Simulation summary

When CeAg3Sb2 in P-3m1 is calculated with DFT-HSE06, the largest local magnetic moment (spin contribution) is 0.992 μB.
When C6H16CoN10O8 in P-1 (+3.6% biaxial strain in the (001) plane) is calculated with r2SCAN0, the largest local magnetic moment (spin contribution) is 2.797 μB.
We ran LAK on NdGaO3 in Pnma (biaxially strained by +3% in the (001) plane, cell otherwise fixed) and found that its largest local magnetic moment (spin contribution) is 2.731 μB. As measured, NdGaO3 (Pnma) has an ordered moment of 1.1 μB (for Nd, roughly, below about 1 K, by neutron diffraction, on a powder).
When LiLu2FeO6 in R-3 (parallel spin configuration) is calculated with r2SCANh, the largest local magnetic moment (spin contribution) is 2.557 μB.